1. Li₄SiS₄ (lithium orthothiosilicate) (I4̄2m, no. 121): r²SCANh net spin moment 0.0 μB/atom
2. Li₂CoSiO₄ (lithium cobalt orthosilicate) (Pc, no. 7): PET-OMat MLIP-predicted thermal pressure coefficient αK_T at 300 K 3.64 MPa/K
3. BaGeO₂ (C2/c, no. 15): r²SCAN volume per atom 21 Å^3/atom
4. PtMgSi (Imm2, no. 44): r²SCAN crystal density 8.40 g/cm3, E_coh per atom 4.73 eV atom⁻¹, DOS at the Fermi level 0.271 per eV per atom
5. CsF₂ (Pa3̄, no. 205): r²SCAN net spin moment 0.3 μB/atom
6. Tl2Hg3Se4 (C2/c), compare: mixture: LDA LDA equilibrium volume 25.63 Å^3/atom, energy of formation ΔEf (DFT-LDA) -0.224 eV atom⁻¹ [measured: volume 27.26 Å³/atom (293 K, diffraction)]
7. Pd₂NiO₄ (C2/m, no. 12): PBE+U largest atomic magnetic moment 1.63 μB, saturation magnetization 0.03 T, unsigned degree of spin polarisation at EF 30 %
8. Fe3NiAs4 (Pmc21): r²SCAN largest atomic magnetic moment 2.12 μB, saturation magnetization 0.00 T, unsigned degree of spin polarisation at EF 0.0 %, energy of the lowest non-ferromagnetic order relative to the ferromagnetic state -114 meV per magnetic atom
9. FePO₄·H₂O (C2/c, no. 15): r²SCAN+U+rVV10 formation energy from the elements -1.8 eV atom⁻¹
10. Cd₃Pd₄Li (P4/mmm, no. 123), NSP calculation: r²SCAN volume per atom 16 Å^3/atom
11. vacancy-ordered double perovskite rubidium hexabromostannate(IV) (Fm3̄m, no. 225): HSE06 calculated direct band gap 2.18 eV
12. Rb₂Te (dirubidium telluride) (P3̄m1, no. 164): r²SCAN+rVV10 formation energy from the elements -1.1 eV atom⁻¹
13. Lu₂TlFrSe₄ (P2/m, no. 10): HSEsol calculated direct band gap 2.41 eV, crystal density 7.75 g/cm3, energy relative to competing phases 19 meV/atom
14. Co₄PrB (P6/mmm, no. 191): PBE (remark: 4f moments left out) largest atomic magnetic moment 1.69 μB, saturation magnetization 0.54 T, unsigned degree of spin polarisation at EF 70 %, energy of the lowest non-ferromagnetic order relative to the ferromagnetic state 24 meV per magnetic atom [measured: saturation moment per atom 0.85 μB (CeCo4B type)]
15. PtBa₂Te₂ (Ibam, no. 72): PBE crystal density 6.68 g/cm3, E_coh per atom 4.05 eV atom⁻¹
16. AlLiRb₂F₆ (Fm3̄m, no. 225): PBE crystal density 3.80 g/cm3, energy relative to competing phases 17 meV/atom, E_coh per atom 4.51 eV atom⁻¹